{"formula": "Mg4La2IrRh", "sg": "Amm2", "case": "Li dopant on a Mg site (Li_Mg) (next to 2 Ir, 5 La, 4 Mg and 1 Rh), 1 in 12", "xc": "HSE", "substitution energy [eV]": 0.46}
{"formula": "FeSb2O6", "case": "(100)-oriented slab, about 9 Å thick", "xc": "HSE", "magnetic moment [μB/atom]": 0.45}
{"formula": "CaPt3Ga2", "sg": "P6/mmm", "xc": "MS-PBEl", "volume [Å³/atom]": 17.7}
{"formula": "YAlSi", "sg": "I41md", "case": "(110) surface, 7.2 Å film", "xc": "HSE", "remark": "doubtful: it includes the strain energy of another functional's geometry", "surface energy [J/m2]": 1.21}
{"formula": "CaPtH4", "sg": "Immm", "case": "(100) surface, 5.8 Å film", "xc": "HSE", "ionization potential [eV]": 5.55}
{"formula": "Li2RaGeSe4", "sg": "I-42m", "xc": "LAK", "hole mass (harmonic mean over directions) [m_e]": 0.892}
{"formula": "ordered ZrSi0.5Ge0.5O4", "sg": "I-4m2", "xc": "HSE", "density [g/cm³]": 5.034, "mean distance to the nearest neighbour [Å]": 1.755, "lattice constant a [Å]": 6.662, "lattice constant c [Å]": 6.111, "mean distance from Si to its 4 nearest neighbours [Å]": 1.630}
{"formula": "silver(I) sulfide", "sg": "P212121", "case": "(001) slab, 10.6 Å film", "xc": "r2SCAN+D3(BJ)", "ionization potential [eV]": 5.54}
{"formula": "Fe12CoNi3", "sg": "Pm-3m", "xc": "r²SCAN", "density of states within about 0.4 eV of the Fermi level [states/eV per atom]": 0.578, "spin polarisation near the Fermi level [%]": -52.61, "shear modulus (Hill average) [GPa]": 102.0, "Young's modulus (Hill average) [GPa]": 260.2, "largest spin moment on one atom [μB]": 3.027, "orbital moment of the most magnetic element [μB]": 0.048}
{"formula": "Li2CdSiO4", "sg": "Pmn21", "case": "In dopant on a Si site (In_Si), 1 in 4", "xc": "PBEsol+D3(BJ)", "net spin moment of the cell [μB]": 0.998, "largest spin moment on one atom [μB]": 0.158}
{"formula": "ZnAl4As4Se", "sg": "R3m", "xc": "rSCAN", "calculated smallest direct gap [eV]": 2.060}
{"formula": "orthorhombic lanthanum vanadium trioxide", "case": "(100) slab, 5.5 Å film", "xc": "GGA-PBEsol", "remark": "not the ground state", "density of states within about 0.2 eV of the Fermi level [states/eV per atom]": 0.380, "spin polarisation near the Fermi level [%]": 88.94, "largest spin moment on one atom [μB]": 1.359}
{"formula": "PdPt3Cu2Al2", "sg": "Fmm2", "xc": "HSE", "longitudinal speed of sound in a polycrystal [km/s]": 4.716, "transverse speed of sound in a polycrystal [km/s]": 2.363, "elastic Debye temperature [K]": 329.5}
{"formula": "Au3Sn2Sb", "sg": "C2/c", "case": "(010) slab, 8.5 Å film", "xc": "HSE", "density of states within about 0.2 eV of the Fermi level [states/eV per atom]": 0.352}
{"formula": "CaAlGaB2O7", "sg": "R3c", "xc": "r²SCAN", "energy of mixing from CaAl2B2O7 and CaGa2B2O7 in the R-3c structure [meV/atom]": -1.167}
{"formula": "ordered Hf0.5Zr0.5SSe", "sg": "P2/m", "case": "neutral interstitial Hf (Hf_i), 24-atom cell, from the pure elements", "xc": "r2SCAN+rVV10", "remark": "doubtful: it includes the strain energy of another functional's geometry", "formation energy [eV]": -1.49}
{"formula": "HgSn3SbP", "sg": "P21/m", "case": "(010) slab, 7.9 Å film", "xc": "GGA-PBEsol", "work function [eV]": 4.32}
{"formula": "Co4NiAl5", "sg": "P4/mmm", "xc": "HSE", "density of states within about 0.2 eV of the Fermi level [states/eV per atom]": 0.282}
{"formula": "ordered MoSe0.5S1.5", "case": "2D form", "xc": "LDA", "remark": "doubtful", "ionization potential [eV]": 6.24}
{"formula": "Sn5Ge8Si", "sg": "Imm2", "case": "Al dopant on a Ge site (Al_Ge) (site 6 of 8), 1 in 16", "xc": "r2SCAN+SOC", "density of states within about 0.4 eV of the Fermi level [states/eV per atom]": 0.120}
{"formula": "ordered Ga0.125Al0.875P", "sg": "P-42m", "case": "Si dopant on an Al site (Si_Al) (site 2 of 4), 1 in 14", "xc": "PBEsol+D3(BJ)", "remark": "doubtful", "net spin moment of the cell [μB]": 0.174, "largest spin moment on one atom [μB]": 0.012}
{"formula": "BaMgAuZn", "sg": "R3m", "xc": "PET-OMat-S (machine-learned potential)", "formation energy [eV/atom]": -0.43}
{"formula": "neodymium scandium oxide", "sg": "Pnma", "xc": "GGA-PBEsol", "lattice constant a [Å]": 5.747, "lattice constant b [Å]": 7.927, "lattice constant c [Å]": 5.533, "density [g/cm³]": 6.250, "mean distance to the nearest neighbour [Å]": 2.125, "shortest distance between two atoms [Å]": 2.081, "experiment": "a = 5.776, b = 8.003, c = 5.576 Å (orthorhombic perovskite, Pnma setting, powder X-ray diffraction, on the paper's own axes), density = 6.122 g/cm³ (perovskite, from unit-cell volume)"}
{"formula": "Nb3Cr", "sg": "Fm-3m", "xc": "HISS", "calculated band gap [eV]": 0.00}
{"formula": "Sr2Cu2CoO2S2", "sg": "I4/mmm", "case": "(100) slab, 7.6 Å film", "xc": "GGA-PBEsol", "magnetic moment [μB/atom]": 0.26}
{"formula": "TiSiC2", "sg": "P63mc", "case": "Zr dopant on a Ti site (Zr_Ti), 1 in 8", "xc": "r²SCAN", "lattice constant a [Å]": 3.198, "lattice constant c [Å]": 10.75, "mean distance from the doped site to its 4 nearest neighbours [Å]": 2.129, "change in volume per atom [%]": 1.650}
{"formula": "Ag2Cu3", "sg": "P4/nmm", "xc": "rVV10", "density of states within about 0.4 eV of the Fermi level [states/eV per atom]": 0.295}
{"formula": "ordered Ta1.5Nb0.5CN", "sg": "P-6m2", "xc": "GGA-PBEsol", "density of states within about 0.2 eV of the Fermi level [states/eV per atom]": 0.507, "shear modulus (Hill average) [GPa]": 193.8, "Young's modulus (Hill average) [GPa]": 485.0, "elastic constant C11 [GPa]": 584.1, "elastic constant C12 [GPa]": 206.7, "elastic constant C13 [GPa]": 132.0}
{"formula": "ordered Ba0.5Ca0.5AuAs", "sg": "P-3m1", "case": "(11-20) slab, 11.1 Å film", "xc": "HSEsol+SOC", "ionization potential [eV]": 3.69}
{"formula": "NiVO4", "sg": "C2/c", "case": "(110) slab, 9.0 Å film", "xc": "HSE", "calculated band gap [eV]": 2.20}
{"formula": "In2Ga4Te3S3", "case": "Bi dopant on a Te site (Bi_Te) (next to 3 Ga) in a sheet, 1 in 9", "xc": "r²SCAN", "remark": "doubtful", "substitution energy [eV]": 1.56}
{"formula": "tungsten diboride", "sg": "R-3m", "xc": "HSE", "calculated band gap [eV]": 0.00, "experiment": "WB2 (P63/mmc): band gap = 0 eV (metallic, no gap)"}